Comparing methods with experiment: lattice constant a

beta-Ti3Au (Pm-3n). Calculations give 5.087 Å with r2SCAN, 4.989 Å with LDA and 5.04 Å with PBEsol. Measurements give 5.1 Å (cP8).

Zr2Ni (I4/mcm). Calculations give 6.368 Å with LDA and 6.423 Å with PBEsol. Experiment gives 6.509 Å (303 K, powder XRD).

LaIrIn5 (P4/mmm). Calculations give 4.677 Å with PBEsol, 4.718 Å with r2SCAN and 4.754 Å with PBE. In the lab it is 4.69 Å (single crystal, single-crystal X-ray diffraction).

Cu6InO8Cl (Fm-3m). Calculations give 9.088 Å with r2SCAN. In the lab it is 9.166 Å (powder).

ThOSe (P4/nmm). Calculations give 4.016 Å with HSE06, 4.038 Å with PBE and 4.018 Å with PBE0. In the lab it is 4.018 Å (100 K, diffraction), 4.038 Å (PbFCl type) and 4.04 Å (PbFCl type).

A15 Cr3Ga (Pm-3n). Calculations give 4.864 Å with r2SCAN, 4.491 Å with LDA and 4.99 Å with HSE06. Measurements give 4.64 Å (Cr3Si type), 4.645 Å (Cr3Si type) and 4.652 Å (diffraction).

Pr3InO (Pm-3m). Calculations give 4.831 Å with PBEsol. In the lab it is 4.982 Å (120 K, diffraction) and 4.96 Å (X-ray powder diffraction).

ScMn2 (P63/mmc). Calculations give 4.775 Å with LDA. Experiment gives 5.032 Å (powder), 5.033 Å (MgZn2 type (C14)) and 5.03 Å (MgZn2 type (C14)).